DFT results

According to HSE06+D3(BJ), Hf2PtS6 (P-3m1, No. 164) has a formation energy of -1.42 eV per atom.
At the LDA level, S5SeW3 (P3m1, No. 156) (remark: doubtful: it includes the strain energy of another functional's geometry) shows a formation energy of -1.00 eV per atom.
According to PBEsol, AgTe2Tl (I-42d, No. 122) has a formation energy of -0.07 eV per atom. Measurements on AgTe2Tl (I-4m2) find a formation enthalpy of -62.1 kJ/mol (298 K, EMF).
According to r²SCAN, HfPtS6Zr (Cm, No. 8) (remark: doubtful: it includes the strain energy of another functional's geometry) has a formation energy of -1.31 eV per atom.
At the AM05 level, NbSn2 (I4/mcm, No. 140) (remark: doubtful: it includes the strain energy of another functional's geometry) shows a formation energy of -0.12 eV per atom.
At the PBEsol level, AgAl4CoNiPt (Pmmm, No. 47) shows a formation energy of -0.57 eV per atom.
According to SevenNet-0 (machine-learned potential), FePt4Zr (F-43m, No. 216) has a formation energy of -0.44 eV per atom.
At the r²SCAN level, Au4Cd3La (P4/mmm, No. 123) shows a formation energy of -0.35 eV per atom.
At the r²SCAN level, dimolybdenum boride (P-31m, No. 162) shows a formation energy of -0.13 eV per atom. Experimentally, Mo2B (I4/mcm) has a formation enthalpy of -25.5 kcal/mol (298 K).
At the r2SCAN+rVV10 level, Hf2SSe3 (Fmm2) (remark: doubtful: it includes the strain energy of another functional's geometry) shows a formation energy of -1.15 eV per atom.
According to MS0, CCl2F3I (Cmce) (remark: doubtful: it includes the strain energy of another functional's geometry) has a formation energy of -0.88 eV per atom.
At the r²SCAN level, GaRu4Sc2Sn (P4/mmm, No. 123) shows a formation energy of -0.49 eV per atom.